DFT results

We ran rVV10 on the (11-20) surface of MgS2 (R-3m) (9.8 Å film) and found that its electron affinity is 4.00 eV.
When rock-salt BaO(001) (slab thickness = 11.0 Å) is calculated with LDA, the electron affinity is 1.28 eV. As measured, BaO (Fm-3m) has an electron affinity of 0.57 eV (powder, quoted from Tsou and Hensley).
We ran PBEsol on Pb₃SeTe₂(101̄0) (P3̄m1) (slab thickness = 11.6 Å) and found that its electron affinity is 4.17 eV.
We ran PBE+D3(BJ) on SnGe₂O₆(001) (C2/c) (slab thickness = 8.0 Å) and found that its electron affinity is 6.07 eV.
When CuPt-type Ga₂AsSb(112̄0) (slab thickness = 10.6 Å) is calculated with r2SCAN, the electron affinity is 4.18 eV.
When a 2D form of arsenolamprite (As) (thickness 1 layer) is calculated with optB88-vdW, the electron affinity is 3.97 eV.
We ran WC on the (100) surface of Ga5P2As3 (Imm2) (7.9 Å film) and found that its electron affinity is 3.92 eV.
When Ga₃Al₂P₄As(010) (Cm) (slab thickness = 7.8 Å) is calculated with WC, the electron affinity is 4.30 eV.
When BaCa₂S₃(112̄0) (P3̄m1) (slab thickness = 8.3 Å) is calculated with PBEsol, the electron affinity is 2.16 eV.
When NaCl-type AgCl(001) (slab thickness = 10.9 Å) is calculated with r2SCAN, the electron affinity is 4.00 eV. In experiments on AgCl (Fm-3m), the electron affinity is 3 eV.
We ran PBE on the (010) surface of MgCu2TiO4 (C2/m) (4.6 Å film) and found that its electron affinity is 4.26 eV.
We ran PBE on rutile TiO₂(100) (slab thickness = 7.0 Å) and found that its electron affinity is 5.69 eV. When TiO2 (rutile, P42/mnm) is measured, the electron affinity is 3.9 eV (approximate).
When CuBS₂(110) (I4̄2d) (slab thickness = 3.5 Å) is calculated with revTPSS, the electron affinity is 3.63 eV.
We ran WC on BaAl₂Si₂(010) (Pnma) (slab thickness = 8.5 Å) and found that its electron affinity is 2.96 eV.
When vacancy-ordered double perovskite Rb₂SnBr₆(111) (slab thickness = 18.4 Å) is calculated with PBE, the electron affinity is 4.84 eV.
When SnSiO₄(100) (P4̄2₁m) (slab thickness = 9.1 Å) is calculated with PBE+D3(BJ), the electron affinity is 5.54 eV.
When Pb₄SnS₃Te₂(010) (I4mm) (slab thickness = 9.3 Å) is calculated with r²SCAN+rVV10, the electron affinity is 3.59 eV.
We ran revPBE on a 2D form of WMoSeSTe₂ (remark: doubtful) and found that its electron affinity is 4.32 eV.
When InGa₂P₃(112̄0) (P3m1) (slab thickness = 7.9 Å) is calculated with PBEsol, the electron affinity is 4.12 eV.
We ran LDA on a 2D form of rhombohedral InSe (2-layer) and found that its electron affinity is 4.70 eV. When InSe (layered, R3m) is measured, the electron affinity is 4.45 eV (few layers).
When GaP(110) (slab thickness = 13.5 Å) is calculated with vdW-DF-C09, the electron affinity is 4.32 eV. In experiments on the (110) surface of GaP (F-43m), the electron affinity is 3.45 eV (single crystal, (110) face, cleaved surface, approximate preliminary value, photoemission).
When Sc₂O₃(100) (C2/m) (slab thickness = 5.6 Å) is calculated with PBE, the electron affinity is 2.33 eV.
We ran PBE on Zn₃O₂S(100) (Imm2) (slab thickness = 6.9 Å) and found that its electron affinity is 4.28 eV.
When InAlSb₂(112̄0) (P3m1) (slab thickness = 8.9 Å) is calculated with WC, the electron affinity is 3.90 eV.
When a 2D form of PbGeS₂ is calculated with PBE, the electron affinity is 3.08 eV.
When BaPbH₆(112̄0) (R3̄m) (slab thickness = 7.2 Å) is calculated with PBEsol, the electron affinity is 4.24 eV.
We ran PBEsol+D3(BJ) on a 2D form of Al₂SeS (P6₃mc) (thickness 1 layer) (remark: doubtful) and found that its electron affinity is 4.11 eV.
When GeS₂-II(110) (slab thickness = 5.9 Å) is calculated with PBEsol+D3(BJ), the electron affinity is 4.39 eV.
When rhombohedral Al₄C₃(112̄0) (R3̄m) (slab thickness = 6.7 Å) is calculated with HSE06+D3(BJ), the electron affinity is 3.02 eV.
We ran r2SCAN on a 2D form of InGa₃Se₄ (remark: doubtful) and found that its electron affinity is 3.84 eV.
We ran rSCAN on Ga₄PAsSb₂(010) (Cm) (slab thickness = 6.2 Å) and found that its electron affinity is 4.86 eV.
When Al₃As₂Sb(112̄0) (P3m1) (slab thickness = 4.1 Å) is calculated with r2SCAN, the electron affinity is 3.61 eV.